{"compound": "YLuCl6", "space_group": "C2", "system": "sheet, number of layers: 4", "method": "HSE06@PBE", "calculated minimum direct energy gap [eV]": 6.358}
{"compound": "Al4P2AsSb", "space_group": "Pm", "method": "PET-OMat-S+D3(BJ) (machine-learned potential)", "transverse sound velocity v_t of the polycrystalline aggregate [km/s]": 3.277, "elastic Debye temperature θ_D [K]": 383.1}
{"compound": "TaMoS4", "space_group": "Pm", "system": "sheet, 1-layer-thick film", "method": "PBE+D3(BJ)", "cleavage energy [J/m²]": 0.59}
{"compound": "wurtzite gallium mononitride", "space_group": "P6_3mc", "system": "(10-10) surface plane, 13.9 Å thick", "method": "PBEsol", "electron affinity [eV]": 4.31, "expt.": "electron affinity 4.06 eV ((10-10) face, scanning tunnelling spectroscopy in vacuum)"}